With r2SCAN, we obtain for InAuO (space group Cmme, orthorhombic) (at 9 GPa) a lattice constant a of 6.004 Å, a lattice constant b of 8.591 Å, a lattice constant c of 4.048 Å, a density of 10.43 g/cm³, a mean distance to the nearest neighbour of 2.097 Å and a shortest distance from In to its first shell of neighbours of 2.251 Å. Calculations on Mg2Zn2S3Se (space group Amm2, orthorhombic) (+2% biaxial strain in the (100) plane) with PBE yield a lattice constant a of 3.921 Å, a lattice constant b of 8.149 Å, a lattice constant c of 11.54 Å, a density of 3.193 g/cm³, a mean distance to the nearest neighbour of 2.432 Å and a shortest distance from S to its first shell of neighbours of 2.396 Å. With PBEsol, we obtain for beta-Si3N4 (space group P63/m) (at 3 GPa) a lattice constant a of 7.595 Å, a lattice constant c of 2.900 Å, a density of 3.215 g/cm³, a mean distance to the nearest neighbour of 1.730 Å, a shortest distance from Si to its first shell of neighbours of 1.727 Å and a longest distance from Si to its first shell of neighbours of 1.735 Å. Experimentally, Si3N4 (β, P63/m) at ambient pressure has a = 7.59, c = 2.9 Å and a density of 3.2 g/cm³ (whisker). With PBE, we obtain for C15 CaNi2 (space group Fd-3m) a lattice constant a of 7.201 Å, a density of 5.601 g/cm³, a mean distance to the nearest neighbour of 2.693 Å, a shortest distance from Ni to its first shell of neighbours of 2.546 Å and a longest distance from Ni to its first shell of neighbours of 2.546 Å. When it is measured, a = 7.252 Å (cubic Laves phase, powder XRD). Calculations on MgZn4S4Se (space group R3m, rhombohedral) (+1.2% biaxial strain in the (0001) plane) with PBEsol yield a lattice constant a of 3.911 Å, a lattice constant c of 47.14 Å, a density of 3.933 g/cm³, a mean distance to the nearest neighbour of 2.351 Å, a shortest distance from S to its first shell of neighbours of 2.316 Å and a longest distance from S to its first shell of neighbours of 2.454 Å. Calculations on La2Al3In (space group Pmm2) (-1% biaxial strain in the (001) plane) with PBEsol yield a lattice constant a of 3.785 Å, a lattice constant b of 4.645 Å, a lattice constant c of 8.190 Å, a density of 5.461 g/cm³, a mean distance to the nearest neighbour of 2.873 Å and a shortest distance from In to its first shell of neighbours of 2.727 Å. With PBE+U, we obtain for Gd2PtNiP2 (space group Pmc21) a lattice constant a of 3.964 Å, a lattice constant b of 8.084 Å and a lattice constant c of 6.975 Å. Calculations on Bi3Sb (space group Pm, monoclinic) (+2.25% uniaxial strain along [001]) with PBEsol yield a lattice constant a of 4.623 Å, a lattice constant b of 4.464 Å, a lattice constant c of 6.607 Å, a density of 9.140 g/cm³, a mean distance to the nearest neighbour of 3.008 Å and a shortest distance from Sb to its first shell of neighbours of 2.978 Å. Calculations on Ni3Cu3Sn2 (space group R-3m) (at 16 GPa) with PBE yield a lattice constant a of 4.123 Å, a lattice constant c of 20.41 Å, a density of 10.02 g/cm³, a mean distance to the nearest neighbour of 2.517 Å, a shortest distance from Sn to its first shell of neighbours of 2.511 Å and a longest distance from Sn to its first shell of neighbours of 2.952 Å. With r2SCAN, we obtain for GeSi2N4 (space group Imma, orthorhombic) a lattice constant a of 5.577 Å, a lattice constant b of 5.596 Å, a lattice constant c of 7.900 Å, a density of 4.980 g/cm³ and a mean distance to the nearest neighbour of 1.823 Å. Calculations on ordered In0.5Ga0.5Se (space group I222, orthorhombic) with PBE yield a lattice constant a of 6.607 Å, a lattice constant b of 7.977 Å, a lattice constant c of 8.063 Å, a density of 5.353 g/cm³ and a mean distance to the nearest neighbour of 2.701 Å. With PBE, we obtain for Heusler AuCuZn2 (space group Fm-3m, cubic) (+1% uniaxial strain along [111]) a lattice constant a of 6.168 Å, a density of 11.08 g/cm³, a mean distance to the nearest neighbour of 2.660 Å, a shortest distance from Au to its first shell of neighbours of 2.667 Å and a longest distance from Au to its first shell of neighbours of 2.683 Å. Experimentally, unstrained AuCuZn2 (Cu2MnAl type, Fm-3m) has a = 6.112 Å. With PBE, we obtain for ordered Si0.5Ge0.5 (space group R-3m, rhombohedral) (-1% biaxial strain in the (0001) plane) a lattice constant a of 3.927 Å, a lattice constant c of 19.53 Å, a density of 3.847 g/cm³, a mean distance to the nearest neighbour of 2.410 Å, a shortest distance from Si to its first shell of neighbours of 2.391 Å and a longest distance from Si to its first shell of neighbours of 2.429 Å. Calculations on CrPdOSe (space group Pm, monoclinic) (-0.8% uniaxial strain along [001]) with LDA yield a lattice constant a of 5.137 Å, a lattice constant b of 3.054 Å, a lattice constant c of 7.076 Å, a density of 7.778 g/cm³, a mean distance to the nearest neighbour of 2.056 Å and a shortest distance from Pd to its first shell of neighbours of 2.030 Å. Calculations on GaAl6As6Sb (space group R3m, rhombohedral) (-1% biaxial strain in the (0001) plane) with PBE yield a lattice constant a of 4.065 Å, a lattice constant c of 70.75 Å, a density of 3.951 g/cm³, a mean distance to the nearest neighbour of 2.490 Å, a shortest distance from Al to its first shell of neighbours of 2.479 Å and a longest distance from Al to its first shell of neighbours of 2.585 Å. With PBE, we obtain for tau-MnAl (space group P4/mmm, tetragonal) a lattice constant a of 2.751 Å, a lattice constant c of 3.495 Å, a density of 5.145 g/cm³ and a mean distance to the nearest neighbour of 2.615 Å. In experiments on MnAl (P4/mmm), a = 2.773, c = 3.608 Å (powder, synchrotron X-ray diffraction). In experiments on MnAl (τ (L1_0), P4/mmm), the density is 5.2 g/cm³. With PBE+D3(BJ), we obtain for W2S3Se (space group P3m1) a lattice constant a of 3.184 Å, a lattice constant c of 24.58 Å, a density of 8.352 g/cm³ and a mean distance to the nearest neighbour of 2.430 Å. Calculations on W2MoReSe8 (space group P3m1, trigonal) (at 2 GPa) with PBE+D3(BJ) yield a lattice constant a of 3.247 Å, a lattice constant c of 24.90 Å, a density of 9.364 g/cm³, a mean distance to the nearest neighbour of 2.521 Å, a shortest distance from Se to its first shell of neighbours of 2.515 Å and a longest distance from Se to its first shell of neighbours of 2.526 Å. Calculations on TiWO4 (space group Cmmm, orthorhombic) with PBE yield a lattice constant a of 6.676 Å, a lattice constant b of 6.917 Å, a lattice constant c of 2.870 Å, a density of 7.411 g/cm³, a mean distance to the nearest neighbour of 1.989 Å and a shortest distance from W to its first shell of neighbours of 1.968 Å. With PBE+U, we obtain for Ba4V7O16 (space group I-43m, cubic) a lattice constant a of 10.29 Å. Calculations on Ga2TeS (space group P-6m2) (-1.5% biaxial strain in the (0001) plane) with PBE+D3(BJ) yield a lattice constant a of 3.792 Å, a lattice constant c of 16.14 Å, a density of 4.944 g/cm³, a mean distance to the nearest neighbour of 2.459 Å, a shortest distance from S to its first shell of neighbours of 2.403 Å and a longest distance from S to its first shell of neighbours of 2.403 Å. Calculations on ZrTiMo2Si4 (space group Pmm2, orthorhombic) (+1% uniaxial strain along [001]) with r2SCAN yield a lattice constant a of 3.043 Å, a lattice constant b of 7.816 Å, a lattice constant c of 5.331 Å, a density of 5.808 g/cm³, a mean distance to the nearest neighbour of 2.569 Å and a shortest distance from Mo to its first shell of neighbours of 2.496 Å. With PBE+D3(BJ), we obtain for Cd2Hg2Cl3I5 (space group Pmm2) (+2% biaxial strain in the (001) plane) a lattice constant a of 4.396 Å, a lattice constant b of 4.475 Å, a lattice constant c of 21.52 Å, a density of 5.360 g/cm³, a mean distance to the nearest neighbour of 2.709 Å and a shortest distance from Cd to its first shell of neighbours of 2.528 Å. With PBEsol, we obtain for Nb3AsP2 (space group Cm, monoclinic) (Cm order with 50% unlike pairs) a lattice constant a of 11.88 Å, a lattice constant b of 3.356 Å, a lattice constant c of 10.08 Å, a density of 7.162 g/cm³, a mean distance to the nearest neighbour of 2.532 Å and a β of the conventional cell of 106.4 °. Calculations on baddeleyite-type TiO2 (space group P21/c) (-1.6% biaxial strain in the (001) plane) with PBEsol yield a lattice constant a of 4.707 Å, a lattice constant b of 4.789 Å, a lattice constant c of 5.058 Å, a density of 4.714 g/cm³, a mean distance to the nearest neighbour of 1.893 Å and a shortest distance from O to its first shell of neighbours of 1.849 Å. Experiment gives unstrained TiO2 (akaogiite, P21/c) a density of 4.72 g/cm³. With PBE+D3(BJ), we obtain for tetragonal Bi2Pd a lattice constant a of 3.368 Å, a lattice constant c of 12.70 Å, a density of 12.08 g/cm³ and a mean distance to the nearest neighbour of 2.970 Å. As measured, it has a = 3.362, c = 12.983 Å (body-centred tetragonal beta phase) and a density of 11.87 g/cm³ (β, X-ray density). With r2SCAN, we obtain for SnSi3C2Ge2 (space group Cm, monoclinic) (+1% biaxial strain in the (001) plane) a lattice constant a of 11.76 Å, a lattice constant b of 3.657 Å, a lattice constant c of 6.303 Å, a density of 4.627 g/cm³, a mean distance to the nearest neighbour of 2.065 Å and a shortest distance from Si to its first shell of neighbours of 1.904 Å. Calculations on SrNb2O6 (space group P4/mmm, tetragonal) with PBEsol yield a lattice constant a of 3.924 Å, a lattice constant c of 7.952 Å, a density of 5.009 g/cm³, a mean distance to the nearest neighbour of 2.043 Å, a shortest distance from Sr to its first shell of neighbours of 2.697 Å and a longest distance from Sr to its first shell of neighbours of 2.775 Å. When SrNb2O6 (monoclinic, P21/c) is measured, the density is 5.11 g/cm³ (298 K). With PBEsol, we obtain for L10 CoPt a lattice constant a of 2.657 Å, a lattice constant c of 3.658 Å, a density of 16.33 g/cm³, a mean distance to the nearest neighbour of 2.622 Å, a shortest distance from Pt to its first shell of neighbours of 2.622 Å and a longest distance from Pt to its first shell of neighbours of 2.657 Å. Measurements on it find a = 2.691, c = 3.684 Å (diffraction). Measurements on CoPt (phase not stated) find a density of 15.74 g/cm³ (annealed, partially ordered). With PBE, we obtain for tetragonal ZnF2 (-1.5% uniaxial strain along [001]) a lattice constant a of 4.824 Å, a lattice constant c of 3.132 Å, a density of 4.710 g/cm³, a mean distance to the nearest neighbour of 2.059 Å, a shortest distance from F to its first shell of neighbours of 2.059 Å and a longest distance from F to its first shell of neighbours of 2.074 Å. In the lab, unstrained ZnF2 (rutile, P42/mnm) shows a = 4.7, c = 3.13 Å. In the lab, unstrained ZnF2 (tetragonal, P42/mnm) shows a density of 4.84 g/cm³. With PBE, we obtain for HfZrSnS6 (space group P3m1) (at 4 GPa) a lattice constant a of 4.420 Å, a lattice constant c of 11.03 Å, a density of 5.170 g/cm³, a mean distance to the nearest neighbour of 2.608 Å, a shortest distance from Sn to its first shell of neighbours of 2.816 Å and a longest distance from Sn to its first shell of neighbours of 2.829 Å. With PBEsol, we obtain for Ga2CO (space group P3m1, trigonal) (-1.5% uniaxial strain along [11-20]) a lattice constant a of 3.305 Å, a lattice constant c of 5.242 Å, a density of 5.669 g/cm³, a mean distance to the nearest neighbour of 1.963 Å, a shortest distance from O to its first shell of neighbours of 2.032 Å and a longest distance from O to its first shell of neighbours of 2.115 Å.